Simulation summary

CoNi3Si8 in Cmmm, No. 65 was studied in PET-OMat-S (machine-learned potential), where its cell volume per atom equals 13.1 A^3/atom.

Within DFT-PBE, TiIn in P4/mmm is found to have a cell volume per atom of 19.3 A^3/atom.

Within DFT (LDA), cadmium(II) oxide (CdO) in Fm-3m, No. 225 is found to have a cell volume per atom of 12.4 A^3/atom. Experimentally, CdO (Fm-3m) has a volume of 12.94 Å³/atom (diffraction).

Within DFT-PBEsol, AgCl6Cs2Ga in P4/mmm, No. 123 (at 2 GPa) is found to have a cell volume per atom of 25.0 A^3/atom.

ferrous sulfide (FeS) in I-4m2, No. 119 was studied in DFT-r2SCAN (remark: doubtful: it relaxed to a cell whose proportions differ from the given one's by over 8%), where its cell volume per atom equals 18.9 A^3/atom. As measured, FeS (P-62c) has a volume of 15.08 Å³/atom (294 K, diffraction).

Within DFT-PBEsol, NaCl-type calcium telluride is found to have a cell volume per atom of 31.2 A^3/atom. Experiment gives it a volume of 31.93 Å³/atom (diffraction).

GeO6Zr2 in Immm, No. 71 was studied in SevenNet-l3i5 (machine-learned potential), where its cell volume per atom equals 10.8 A^3/atom.

ordered Ge0.6Si0.4 in R3m, No. 160 (-1.5% biaxial strain in the (100) plane) was studied in GFN1-xTB (tight binding), where its cell volume per atom equals 22.9 A^3/atom.

Ti2N2O in Cc (-1.2% biaxial strain in the (001) plane) was studied in PET-OMat-S (machine-learned potential), where its cell volume per atom equals 10.5 A^3/atom.

Within DFT-PBEsol, Cd2PtZn in P4/mmm is found to have a cell volume per atom of 17.2 A^3/atom.

PbSnBi2 in R3m (at 2 GPa) was studied in revPBE+D3(BJ) (remark: doubtful: it relaxed to a cell whose proportions differ from the given one's by over 8%), where its cell volume per atom equals 30.2 A^3/atom.

HfSTe in F-43m, No. 216 was studied in MACE-MPA-0 (machine-learned potential), where its cell volume per atom equals 28.5 A^3/atom.

Within SevenNet-l3i5 (machine-learned potential), Br2ClCsPb in P4/mmm, No. 123 is found to have a cell volume per atom of 41.5 A^3/atom.

MnPt6Ni5 in P4/mmm was studied in PET-OMat-S (machine-learned potential), where its cell volume per atom equals 13.3 A^3/atom.

Mo2O12TeW in Cm, No. 8 (-0.5% biaxial strain in the (001) plane) was studied in DFT-PBEsol, where its cell volume per atom equals 13.7 A^3/atom.

S5Ta2 in Cmmm, No. 65 (at 3 GPa) was studied in DFT-PBEsol, where its cell volume per atom equals 23.0 A^3/atom.

Within DFT-PBEsol, Co2Ni2RuSi10 in R-3m, No. 166 (-1% biaxial strain in the (0001) plane) is found to have a cell volume per atom of 12.9 A^3/atom.

Within DFT-PBEsol, GeSi2 in Imma (at 3 GPa) is found to have a cell volume per atom of 20.3 A^3/atom.

ordered W0.5Mo0.5S1.5Se0.5 in Cm, No. 8 was studied in r2SCAN+D3(BJ), where its cell volume per atom equals 18.6 A^3/atom.

Within revPBE, ordered Mg0.5Zn0.5O in R-3m, No. 166 (-1.6% biaxial strain in the (0001) plane) is found to have a cell volume per atom of 9.9 A^3/atom.

MoAg in Cmmm (-1% biaxial strain in the (100) plane) was studied in DFT-PBE, where its cell volume per atom equals 16.4 A^3/atom.

YPt4B in P6/mmm was studied in PET-OMat-S (machine-learned potential), where its cell volume per atom equals 16.4 A^3/atom.

Within PBE+D3(BJ), ordered SnS0.5Se1.5 in P3m1, No. 156 (at 6 GPa) is found to have a cell volume per atom of 21.9 A^3/atom.

P-gold monobromide (+2.4% biaxial strain in the (001) plane) was studied in MACE-MPA-0+D3(BJ) (machine-learned potential), where its cell volume per atom equals 27.9 A^3/atom. Experimentally, unstrained AuBr (P42/ncm) has a volume of 28.02 Å³/atom (diffraction).

ordered Hf0.2Zr0.6Ti0.2N in Cm, No. 8 (-1.2% uniaxial strain along [001]) was studied in PET-MAD-S 1.6 (machine-learned potential), where its cell volume per atom equals 11.5 A^3/atom.

Within vdW-DF-cx, Ba2LaNbO6 in C2/m, No. 12 is found to have a cell volume per atom of 16.0 A^3/atom. In experiments on it, the volume is 16.10 Å³/atom (diffraction).

C3Ge2NbSi4 in P3m1, No. 156 was studied in DFT-PBEsol, where its cell volume per atom equals 13.7 A^3/atom.

Within DFT-PBEsol, Co2NiRuSi8 in P2/m, No. 10 is found to have a cell volume per atom of 13.2 A^3/atom.

Within DFT-PBE, GePSbZn2 in P4mm, No. 99 (at 6 GPa) is found to have a cell volume per atom of 20.2 A^3/atom.

ordered W0.375Mo0.625 in P2/m, No. 10 was studied in DFT-PBE, where its cell volume per atom equals 15.9 A^3/atom.

Within DFT (LDA), HgSb in Pbca, No. 61 is found to have a cell volume per atom of 28.0 A^3/atom.

ordered CdS0.25Te0.75 in Pm, No. 6 was studied in DFT-PBEsol, where its cell volume per atom equals 29.6 A^3/atom.